Calculated properties

When TaSbO₅ (Pmc2₁) is calculated with TPSS, the theoretical energy gap is 0.46 eV. We ran DFT (LDA) on Ru3IrNiAl5 (P4mm) (remark: doubtful: it includes the strain energy of another functional's geometry) and found that its enthalpy of formation is -0.72 eV per atom. We ran DFT-HSE06 on SbInO₃ (Pnma) (+1.2% shear strain between [010] and [001]) and found that its theoretical energy gap is 2.87 eV. When CaInAlSe4 (I-4) (+2% biaxial strain in the (100) plane, other dimensions held) is calculated with DFT-HSE06, the nearest-neighbor distance averaged over all atoms is 2.497 Å, the shortest center-to-vertex distance in the In coordination polyhedron is 2.598 Å and the longest In–X distance (X = first-shell neighbor) is 2.604 Å. When YCo₃ (R3̄m) (+2.4% uniaxial strain along [0001], other dimensions held) is calculated with vdW-DF-cx, the density of states N(E) averaged over approximately E_F ± 0.4 eV is 1.363 states/eV per atom, the spin polarisation in the vicinity of the Fermi level is -56.25 % and the largest on-site spin moment is 1.382 μ_B. When unstrained YCo3 (R-3m) is measured, the ordered moment is 0.8 μB (single crystal, for Co, polarised neutron diffraction). We ran DFT-r2SCAN on orthorhombic SrRuO₃ and found that its density of states N(E) averaged over approximately E_F ± 0.4 eV is 0.836 states/eV per atom. When Pt4CuAl5 (P4/mmm) is calculated with rev-vdW-DF2, the index of refraction at 193 nm is 1.900 and the optical extinction coefficient at a wavelength of 193 nm is 1.812. When Li8Ag (I4/mmm) is calculated with DFT-r2SCAN, the density of states N(E) averaged over approximately E_F ± 0.2 eV is 0.428 states/eV per atom. When CrRh6Sn (P4/mmm) is calculated with DFT-PBEsol, the cell parameter a is 3.813 Å, the c-axis length is 7.675 Å, the ρ_calc is 11.73 g/cm³ and the nearest-neighbor distance averaged over all atoms is 2.634 Å. When CeFe₂Zn₃ (P6/mmm) is calculated with MS-B86bl (remark: doubtful), the total magnetic moment per atom is 0.00 μ_B/atom. When Ni2Au2Sn3 (Amm2) is calculated with PET-OMat-S (machine-learned potential), the K_0 is 86 GPa. When VNi (Pmma) is calculated with DFT-HSE06 (remark: doubtful: it includes the strain energy of another functional's geometry), the enthalpy of formation is -0.11 eV per atom. We ran PET-OMat-S+D3(BJ) (machine-learned potential) on Sb8SeS5Te6 (Pm) and found that its polycrystalline shear modulus in the Voigt-Reuss-Hill approximation is 15.47 GPa, its Young's modulus (Voigt–Reuss–Hill average) is 39.42 GPa, its isotropic Poisson ratio (VRH) is 0.274, its aggregate compressional wave velocity V_P is 2.910 km s⁻¹, its isotropic aggregate V_S is 1.623 km s⁻¹ and its Debye temperature from elastic wave velocities is 177.2 K. We ran DFT-PBEsol on Ga2SeS (P2/m) (-0.5% uniaxial strain along [010]) and found that its cell volume per atom is 21.1 Å³ per atom. When Rb₂BaCd₂Se₄ (C2/m) is calculated with B3LYP, the theoretical minimum direct band gap is 2.547 eV. When Ir₄Mn (C2/m) (at 4 GPa) is calculated with DFT-PBEsol, the total magnetic moment per atom is 0.00 μ_B/atom. We ran PBE+U on K₆TiV₂F₁₈ (P3̄m1) and found that its total magnetic moment per atom is 0.07 μ_B/atom. When Ta5Mn3 (P4/mmm) (+2.25% uniaxial strain along [001], other dimensions held) is calculated with DFT-r2SCAN, the nearest-neighbor distance averaged over all atoms is 2.668 Å, the shortest center-to-vertex distance in the Ta coordination polyhedron is 2.666 Å and the longest Ta–X distance (X = first-shell neighbor) is 3.465 Å. We ran DFT-r2SCAN on NaCuZrTe₃ (Cmcm) and found that its density of states N(E) averaged over approximately E_F ± 0.4 eV is 0.146 states/eV per atom. When Cu₂TiSe₂Te (Imm2) (+1.5% biaxial strain in the (001) plane) is calculated with DFT-PBEsol, the cell volume per atom is 22.9 Å³ per atom. When CdZn₅Se₄Te₂ (P31m) (+1.6% biaxial strain in the (0001) plane) is calculated with DFT-r2SCAN, the electron band mass is 0.12 mₑ. We ran DFT-PBEsol on Cs₂Rb₂NiPdSe₄ (Pmm2) and found that its theoretical energy gap is 0.44 eV. We ran DFT-r2SCAN on ScLuO₃ (R3̄c) (on the lattice of YLuO3) and found that its nearest-neighbor distance averaged over all atoms is 2.058 Å and its average nearest-neighbor distance at the 3-coordinate Sc site is 2.009 Å. When ScCdGa (P6̄m2) (on the lattice of ScAgGa) is calculated with DFT-r2SCAN, the R at 589 nm is 48.05 %, the index of refraction at 589 nm is 3.032, the optical extinction coefficient at a wavelength of 589 nm is 2.662, the index of refraction at 193 nm is 0.842 and the optical extinction coefficient at a wavelength of 193 nm is 2.303.